[DFT-PBEsol] Pd3Pt2 (space group I4/mmm, #139), +1.5% equibiaxial strain in (110), other strain components zero: theoretical band gap = 0.00 eV
[DFT (r2SCAN)] BaAl3Si (space group I4mm): basal-plane resistivity due to electron-phonon scattering at 300 K = 19.71 μΩ cm, phonon-limited electrical resistivity ρ_c at 300 K = 72.59 μΩ cm, electron-phonon mass enhancement parameter λ = 0.435, electronic mean free path ℓ at 300 K = 8.471 nm
[hybrid DFT (HSE06)] RhPtZnSn (space group Pmmm) (remark: without LO-TO splitting): top zone-centre optical mode = 208 1/cm
[G0W0+BSE] BaSr5Si2O10 (space group Fmm2), -3.6% biaxial strain in the (001) plane: refractive index at λ = 589 nm from the Bethe–Salpeter equation = 1.882
[HISS] Ga2InSbAs2 (space group Cm, #8): theoretical band gap = 0.90 eV
[GW (G₀W₀@r2SCAN)] AuKS (space group Cmcm, #63): theoretical minimum direct energy gap = 3.551 eV
[DFT (r2SCAN)] SnGaMg4 (space group P4/mmm, #123): ρ_0λ along c = 18.95 10⁻¹⁶ Ω m²
[WC] SnB2TiO6 (space group R-3, #148): volume = 11.0 Å3/atom
[DFT (r2SCAN)] AuPdCa2 (space group Fm-3m, #225): volume = 22.5 Å3/atom
[HSE12s] SrCO3 (space group R3m): bulk modulus B_0 = 57 GPa [measured: SrCO3 (Pnma): bulk modulus = 64 GPa (Brillouin scattering)]
[PET-OMat-S (machine-learned potential)] Al4GaN5 (space group R3m, #160), external pressure of 8 GPa: average lattice thermal conductivity at 300 K = 150.2 W m-1 K-1, lattice contribution to the thermal conductivity normal to the c axis at 300 K = 190.3 W m-1 K-1, isotropic average of the lattice thermal conductivity tensor at 300 K in the absence of isotopic disorder = 156.1 W m-1 K-1
[DFT (LDA)] InZnMg2 (space group Cmmm, #65): average band velocity magnitude at E_F = 10.85 10⁵ m/s